First-principles data

LDA run on tetragonal YOCl finished: cell volume per atom = 15.8 A^3/atom [experiment: volume = 16.75 Å³/atom (diffraction)]
GGA-PBEsol run on TiTa2V5C4 (space group P3m1) finished: cell volume per atom = 11.7 A^3/atom
GFN1-xTB (tight binding) run on ordered Ga₀.₈₇₅Al₀.₁₂₅N (space group Cm), under uniaxial strain of -0.5% in the [010] direction finished: cell volume per atom = 12.8 A^3/atom
PET-OMat-S (machine-learned potential) run on In₂GaN₃ (space group Cm) finished: cell volume per atom = 14.5 A^3/atom
GGA-PBEsol run on WMoS6 (space group P4mm) finished: cell volume per atom = 28.9 A^3/atom
GGA-PBE run on NiAs-type MoN (space group P6₃/mmc) finished: cell volume per atom = 10.1 A^3/atom [experiment: MoN (P63mc): volume = 10.01 Å³/atom (diffraction)]
vdW-DF-cx run on Mg₄PbSi (space group R3m) finished: cell volume per atom = 24.0 A^3/atom
optB88-vdW run on ordered InSe₀.₅S₀.₅ (space group R3m) finished: cell volume per atom = 29.4 A^3/atom